PET-OMAD-S+D3(BJ) (machine-learned potential) run on zinc-blende CdTe (F-43m), -0.5% uniaxial strain along [111] (remark: without LO-TO splitting) finished: highest Γ-point phonon frequency = 155 cm-1 [experimental value: unstrained CdTe (F-43m): highest zone-centre phonon 141 cm⁻¹ (Raman scattering)]
PBEsol+D3 run on barium iodide (Pnma) (remark: without LO-TO splitting) finished: highest Γ-point phonon frequency = 116 cm-1
rigid-ion Morse (force field) run on cubic strontium titanate (Pm-3m), -1% strain applied along the [001] axis (remark: without LO-TO splitting) finished: highest Γ-point phonon frequency = 703 cm-1 [experimental value: unstrained SrTiO3 (cubic perovskite, Pm-3m): highest zone-centre phonon 546 cm⁻¹ (earlier experimental reports)]
r²SCAN run on B2 AuZn (Pm-3m), +4.5% shear strain between [001] and [110] (remark: without LO-TO splitting) finished: highest Γ-point phonon frequency = 157 cm-1